DFT results

## Ga2AlP3 [P3m1]
PBEsol results
atomic volume: 20 Å³/atom

## hexagonal CuAlO2 (copper(I) aluminate) [No. 194], with the lattice vectors of CuGaO2
PBEsol results
remark: without LO-TO splitting
highest-frequency Γ mode without LO–TO splitting: 756 1/cm
measured: unstrained CuAlO2 (delafossite, R-3m): highest zone-centre phonon = 767 cm⁻¹ (powder, Raman spectroscopy)

## rhombohedral C1 Nb2 Si1 [No. 166]
PBEsol results
electronic DOS in a window of about ±0.2 eV centered on the Fermi energy: 0.674 states/eV per atom
⟨v_F⟩: 4.869 10⁵ m/s

## B2 AlCo [No. 221]
PBEsol results
remark: without LO-TO splitting
highest-frequency Γ mode without LO–TO splitting: 341 1/cm

## monoclinic Ge1 N8 Si2 Sn3 [No. 6], uniaxial strain ε = +1% along [001]
PBE results
atomic volume: 14 Å³/atom

## hexagonal H (hydrogen) [No. 194]
r2SCAN results
calculated minimum direct band gap: 9.305 eV
measured: H2 (solid, P63/mmc): optical gap = 10.9 eV (electronic excitation threshold at zero pressure)

## rhombohedral N2 Sr1 Zr1 [No. 166]
LDA results
lowest zone-center optical phonon frequency (negative if imaginary): 104.8 1/cm

## tetragonal LiZnPO4 (lithium zinc orthophosphate) [No. 82], uniaxial strain ε = +1% along [001]
PBEsol results
electron effective mass m*: 0.53 m0

## monoclinic YBr3 (yttrium tribromide) [No. 12]
PBE+D3(BJ) results
average nearest-neighbor distance at the 2-coordinate Br site: 2.794 Å

## monoclinic Hf1 O8 Ti3 [No. 8], biaxial ε_∥ = +2.4%, (001) plane
PBEsol results
remark: doubtful
energy relative to the unstrained structure: 12.40 meV atom⁻¹

## InGaAlN3 [Cm]
PBEsol results
harmonic average of the effective mass of holes over crystal directions: 0.435 m0

## trigonal Se1 Te7 W4 [No. 156], biaxial ε_∥ = -2%, (0001) plane
HSE06@PBE results
calculated band gap: 1.0 eV